Simulation summary

HSE gives I10In6Pb in P-31c a calculated smallest direct gap of 1.57 eV.
HSEsol predicts that La3SbSe3 in Pnma has a calculated smallest direct gap of 0.80 eV, a calculated fundamental gap including spin–orbit effects of 0.68 eV, a mass per unit volume of 6.12 g/cm^3 and an energy above the lowest-energy combination of other phases of 135 meV/atom.
HSE gives LiLu2NbO6 in P2_1 a calculated smallest direct gap of 5.60 eV and a mass per unit volume of 7.52 g/cm^3.
HSE predicts that Mg4TeSe3 in I-42m has a calculated smallest direct gap of 3.31 eV.
GGA-PBE gives AsO3Sb in P2_1/c a calculated smallest direct gap of 3.69 eV.
HSE predicts that MgClF in P4/nmm has a calculated smallest direct gap of 6.43 eV.
r²SCANh gives CaO6Sr2W in Fm-3m a calculated smallest direct gap of 4.18 eV, a mass per unit volume of 5.87 g/cm^3 and an energy above the lowest-energy combination of other phases of 67 meV/atom. Measurements on CaO6Sr2W (double perovskite, P21/c) find a band gap of 3.51 eV (powder, optical gap quoted from earlier work).
GGA-PBE gives Cs2TlAlF6 in Fm-3m a calculated smallest direct gap of 5.85 eV.
r²SCAN+D4 predicts that F3ISi in P2_1/m has a calculated smallest direct gap of 4.80 eV.
r²SCAN+rVV10 gives Tl2CuPdCl6 in P21/m a calculated smallest direct gap of 0.49 eV.
r²SCAN+U predicts that CuF6MnRb in C2/m has a calculated smallest direct gap of 0.88 eV.
HSE gives LiLaNb2O7 in I-4m2 a calculated smallest direct gap of 3.32 eV.
HSE predicts that ordered Ge0.5Si0.5F4 in I4_1/a has a calculated smallest direct gap of 8.66 eV.
r²SCAN predicts that As2Be2NaRb in P-3m1 has a calculated smallest direct gap of 1.36 eV.
GGA-PBE gives BaLi2Te2 in I4/mmm a calculated smallest direct gap of 1.34 eV.
HSE gives Sr2BN2Br in R-3m a calculated smallest direct gap of 4.08 eV.